Calculated properties

According to PBEsol+DMFT, BiFeSbSc3Ti3 (space group P-62m, hexagonal) has a largest lasting moment of a d shell in the paramagnet of 0.655 μB, a largest instantaneous moment of a d shell of 1.916 μB and a mass enhancement of the quasiparticles of 1.269. At the DFT-PBEsol level, La3RuSn (space group Fmmm, orthorhombic) shows a volume of 27.0 Å³/atom. Measurements on unstrained Y2SiO5 (C2/c) find an optical gap of 6.69 eV (8 K). According to hybrid DFT (HSE06), X2-yttrium monosilicate (space group C2/c, monoclinic) (+0.5% isotropic strain within the (010) plane) has a calculated smallest direct gap of 6.487 eV. At the r²SCAN+D3(BJ) level, selenium disulphide (space group P-3m1, trigonal) shows a density of 3.768 g/cm³, a mean distance to the nearest neighbour of 2.512 Å, a lattice constant a of 3.538 Å, a lattice constant c of 5.818 Å and a shortest distance from Se to another atom of 2.512 Å. At the DFT (r2SCAN) level, CoHf4P (space group P4/mcc, tetragonal) (using the Nb4CoP cell parameters) shows a density of states within about 0.4 eV of the Fermi level of 0.776 states/eV per atom. At the hybrid DFT (HSE06) level, Ag2AlGaSTe3 (space group P1) shows a lattice constant a of 6.169 Å, a lattice constant b of 6.291 Å, a lattice constant c of 7.224 Å, a density of 5.347 g/cm³ and a mean distance to the nearest neighbour of 2.492 Å. At the hybrid DFT (HSE06) level, chalcopyrite magnesium germanium diarsenide (-1.2% isotropic strain within the (100) plane) shows a volume of 24.3 Å³/atom. At the hybrid DFT (HSE06) level, Li8O16SSe3 (space group P2, monoclinic) shows a formation energy of -1.55 eV/atom. According to DFT-PBEsol, ScZn5 (space group P6/mmm) has a volume of 15.4 Å³/atom. According to DFT-PBEsol, Al2As3Ga4Sb3 (space group P3m1, trigonal) ((0001) plane strained biaxially by +3%, remaining dimensions unchanged) has a calculated band gap of 0.00 eV. At the DFT (r2SCAN) level, Ag2Au2Ga (space group P4/mbm, tetragonal) shows a density of 12.13 g/cm³, a mean distance to the nearest neighbour of 2.656 Å, a lattice constant a of 6.749 Å, a lattice constant c of 4.083 Å and a shortest distance from Au to another atom of 2.573 Å. According to r²SCAN+rVV10, AgGaO4Zn2 (space group Ama2, orthorhombic) (remark: doubtful: it includes the strain energy of another functional's geometry) has a formation energy of -1.46 eV/atom. According to hybrid DFT (HSE06), As4ReRh3 (space group Pm, monoclinic) has a formation energy of -0.53 eV/atom. At the DFT (r2SCAN) level, CuNi2Sn (space group Fm-3m, cubic) (+1% [110] uniaxial strain) shows a density of states within about 0.2 eV of the Fermi level of 0.524 states/eV per atom, a mean Fermi velocity of 6.395 10⁵ m/s, an energy relative to the unstrained cell of 0.199 meV/atom and a uniaxial stress, positive in tension of 0.394 GPa. Experiment gives C6H2B2Cl2O4 (P-1) at ambient pressure a volume of 13.04 Å³/atom (100 K, diffraction). At the HSE06+D3 level, C6H2B2Cl2O4 (space group P-1, triclinic) (under 6 GPa pressure) shows a volume of 10.4 Å³/atom. At the DFT-PBEsol level, CoNi4 (space group I4/mmm, tetragonal) (using the RhNi4 cell parameters) shows a density of states within about 0.2 eV of the Fermi level of 1.494 states/eV per atom, a spin polarisation near the Fermi level of -78.70 %, a largest spin moment on one atom of 1.745 μB and an orbital moment of the most magnetic element of 0.087 μB. According to DFT-PBEsol, AsCs2H4O8P (space group C2, monoclinic) (remark: doubtful) has a hole mass (harmonic mean over directions) of 5.389 m_e. At the DFT-PBEsol level, Ag4AuCuNb2Te8 (space group I-4m2, tetragonal) (under 3 GPa pressure) shows a volume of 27.0 Å³/atom. As measured, unstrained CdSnAs2 (chalcopyrite, I-42d) has a density of 5.72 g/cm³. According to DFT (r2SCAN), CdSnAs2 (space group Ama2) (+0.75% biaxial strain in the (001) plane) has a lattice constant a of 8.753 Å, a lattice constant b of 8.732 Å, a lattice constant c of 12.02 Å, a density of 5.509 g/cm³, a mean distance to the nearest neighbour of 2.612 Å and a shortest distance from Sn to its first shell of neighbours of 2.547 Å. According to DFT (r2SCAN), Ca2FeN2 (space group C2/m, monoclinic) (remark: not the ground state) has a spin polarisation near the Fermi level of -47.81 % and a largest spin moment on one atom of 1.718 μB. At the hybrid DFT (HSE06) level, Cd4MgTe7Zn2 (space group Imm2, orthorhombic) (+1% [100] uniaxial strain) shows a calculated smallest direct gap of 1.792 eV. According to DFT (r2SCAN), In2Pu (space group Cmmm, orthorhombic) (remark: not the ground state; doubtful: it relaxed to a cell whose proportions differ from the given one's by over 8%) has a density of states within about 0.4 eV of the Fermi level of 1.278 states/eV per atom and a largest spin moment on one atom of 5.334 μB. At the M11 level, F2MnS6 (space group C2/m, monoclinic) (-3.6% isotropic strain within the (010) plane) shows a magnetic moment of 0.56 μB/atom. According to optB88-vdW, Ti2SiSbTe2 (space group P-4m2) (on the lattice of Ti2SiAsTe2) has a density of states within about 0.2 eV of the Fermi level of 0.468 states/eV per atom. At the DFT-PBEsol level, MgPb3Se4 (space group P-43m, cubic) shows a hole mass (harmonic mean over directions) of 0.507 m_e. According to MACE-MPA-0 (machine-learned potential), CoNi6Pd (space group P4/mmm, tetragonal) has an elastic constant C44 of 129.4 GPa, a Poisson's ratio (Hill average) of 0.306, a longitudinal speed of sound in a polycrystal of 5.931 km/s, a transverse speed of sound in a polycrystal of 3.134 km/s and an elastic Debye temperature of 461.4 K. According to PBEsol+DMFT, TlNiAlF6 (space group P312) (+1.2% biaxial strain in the (0001) plane) has a largest lasting moment of a d shell in the paramagnet of 1.936 μB and a largest instantaneous moment of a d shell of 1.952 μB. According to DFT (LDA), 3R-niobium disulphide (space group R3m, rhombohedral) has a volume of 18.0 Å³/atom. At the DFT-PBEsol level, La2YSbP (space group Pmc21) shows a density of states within about 0.2 eV of the Fermi level of 0.891 states/eV per atom. At the DFT-PBEsol level, SiO2 (space group P21) (+3% shear strain between [100] and [010]) shows a hole mass (harmonic mean over directions) of 2.347 m_e, an energy relative to the unstrained cell of 0.997 meV/atom and a shear stress of 0.693 GPa. According to hybrid DFT (HSE06), MnTiBr6 (space group R-3) has a largest spin moment on one atom of 4.546 μB. At the DFT (r2SCAN) level, Cd2Te5Zn3 (space group I-4m2, tetragonal) shows a hole mass (harmonic mean over directions) of 0.226 m_e.